Calculated properties

Within DFT-r2SCAN, a Zr substitutional on Lu in lutetium polonide [#225] (1 out of 16) is found to have a unit-cell edge length a of 6.203 Å, a mean dopant–neighbour distance over the 6 closest atoms of 3.098 Å and a volume change per atom of -0.448 %. gallium(III) selenide [#109] was studied in DFT-HSE06, where its unit-cell edge length a equals 7.138 Å and its c-axis lattice parameter equals 11.20 Å. Lu2O3 [R-3c] was studied in DFT-HSE06, where its unit-cell edge length a equals 5.648 Å and its c-axis lattice parameter equals 14.90 Å. A thin (110)-oriented layer of NbAu2Ag (approximately 8 Å thick) was studied in DFT-PBEsol, where its unit-cell edge length a equals 4.076 Å, its cell parameter along the b axis equals 8.166 Å, its average nearest-neighbor distance equals 2.813 Å and its thickness excluding van der Waals radii equals 6.153 Å. 2H delafossite YCuO2 was studied in DFT-HSE06, where its unit-cell edge length a equals 3.522 Å and its c-axis lattice parameter equals 11.41 Å. When it is measured, a = 3.522, c = 11.42 Å (powder). Within DFT-PBEsol, silicon-III is found to have a unit-cell edge length a of 6.607 Å, a theoretical density of 2.587 g/cc, an average nearest-neighbor distance of 2.337 Å and a smallest separation between two non-hydrogen atoms of 2.337 Å. Measurements on it find a = 6.64 Å (BC8, phase formed at high pressure) and a density of 2.559 g/cm³ (Si-III (gamma), cubic, metastable, after pressure release). An As substitutional on Se (site 4 of 8) in Cu4Ga3AlSe8 [#1] (1 out of 16) was studied in DFT-r2SCAN, where its unit-cell edge length a equals 5.602 Å, its cell parameter along the b axis equals 6.818 Å, its c-axis lattice parameter equals 10.46 Å, its mean dopant–neighbour distance over the 4 closest atoms equals 2.360 Å and its volume change per atom equals -0.005 %. Within DFT-r2SCAN, a Ga substitutional on Si in wurtzite-stannite MgCu2SiS4 (1 out of 4) is found to have a unit-cell edge length a of 7.530 Å, a cell parameter along the b axis of 6.457 Å, a c-axis lattice parameter of 6.201 Å, a mean dopant–neighbour distance over the 4 closest atoms of 2.269 Å and a volume change per atom of 1.131 %. A P substitutional on O in Ba2LaTaO6 [#148] (1 out of 18) was studied in DFT-r2SCAN, where its unit-cell edge length a equals 6.141 Å, its c-axis lattice parameter equals 15.28 Å, its avg. dopant–NN distance equals 2.579 Å and its volume change per atom equals 3.897 %. Within DFT-HSE06, a Br substitutional on F (next to 1 Mg and 2 Mn) in MgMnF4 [#14] (1 out of 24) is found to have a unit-cell edge length a of 5.799 Å, a cell parameter along the b axis of 4.881 Å, a c-axis lattice parameter of 5.752 Å, a mean dopant–neighbour distance over the 3 closest atoms of 2.454 Å and a volume change per atom of 4.050 %. A W substitutional on Ti in L12 TiCo3 [#221] (1 out of 8) was studied in DFT-PBEsol, where its unit-cell edge length a equals 3.529 Å, its mean dopant–neighbour distance over the 12 closest atoms equals 2.491 Å and its volume change per atom equals 0.085 %. Within r2SCAN+D3(BJ), TaMoS4 [#160] is found to have a unit-cell edge length a of 3.249 Å and a c-axis lattice parameter of 36.44 Å. Within DFT-r2SCAN, gamma′-TaCo3 is found to have a unit-cell edge length a of 3.601 Å. When it is measured, a = 3.61 Å (α cP4). Within DFT-r2SCAN, a Co substitutional on Pt (site 3 of 4) in Pt9AlSn2 [#123] (1 out of 36) is found to have a unit-cell edge length a of 3.976 Å, a c-axis lattice parameter of 11.93 Å, a mean dopant–neighbour distance over the 12 closest atoms of 2.798 Å and a volume change per atom of -0.385 %. Within DFT-r2SCAN, Sn5Ge5Si6 [#1] is found to have a unit-cell edge length a of 4.129 Å, a cell parameter along the b axis of 7.204 Å and a c-axis lattice parameter of 14.17 Å. Within DFT-PBEsol, CuCr2Se4 [#141] is found to have a unit-cell edge length a of 7.230 Å and a c-axis lattice parameter of 10.22 Å. Within DFT-r2SCAN, YCdGa [#63] is found to have a unit-cell edge length a of 4.602 Å, a cell parameter along the b axis of 7.986 Å, a c-axis lattice parameter of 7.298 Å, a theoretical density of 6.711 g/cc, an average nearest-neighbor distance of 2.847 Å and a mean nearest-neighbour (NN) distance of gallium for a coordination number of 3 of 2.660 Å. Within r2SCAN+D3(BJ), a Cl substitutional on S (site 2 of 4) in SnW2MoS8 [#187] (1 out of 24) is found to have a unit-cell edge length a of 3.278 Å, a c-axis lattice parameter of 24.57 Å, a mean dopant–neighbour distance over the 3 closest atoms of 2.520 Å and a volume change per atom of 0.229 %. Cd2HgZnS4 [I-4] was studied in DFT-r2SCAN, where its unit-cell edge length a equals 5.766 Å and its c-axis lattice parameter equals 11.51 Å. Within DFT-r2SCAN, CsIF6 [R-3] is found to have a unit-cell edge length a of 7.996 Å, a c-axis lattice parameter of 8.205 Å, a theoretical density of 4.099 g/cc, an average nearest-neighbor distance of 2.139 Å and a shortest interatomic contact of 1.998 Å. An I substitutional on Se in In3Se [#166] (1 out of 7) was studied in DFT-r2SCAN, where its unit-cell edge length a equals 4.025 Å, its c-axis lattice parameter equals 23.42 Å, its mean dopant–neighbour distance over the 6 closest atoms equals 3.317 Å and its volume change per atom equals 2.285 %. LiBa2AgP2 [#187] was studied in DFT-HSE06, where its unit-cell edge length a equals 4.503 Å, its c-axis lattice parameter equals 8.809 Å, its theoretical density equals 4.845 g/cc, its average nearest-neighbor distance equals 2.865 Å and its shortest interatomic contact equals 2.600 Å. Within DFT-r2SCAN, WAl [#129] is found to have a unit-cell edge length a of 3.246 Å, a c-axis lattice parameter of 5.826 Å, a theoretical density of 11.41 g/cc, an average nearest-neighbor distance of 2.692 Å and a shortest interatomic contact of 2.671 Å. Within DFT-r2SCAN, a Ti substitutional on Hf (next to 10 Hf and 2 Si) in Hf8Si [#139] (1 out of 24) is found to have a unit-cell edge length a of 9.352 Å, a c-axis lattice parameter of 4.266 Å, a mean dopant–neighbour distance over the 12 closest atoms of 3.054 Å and a volume change per atom of -0.835 %.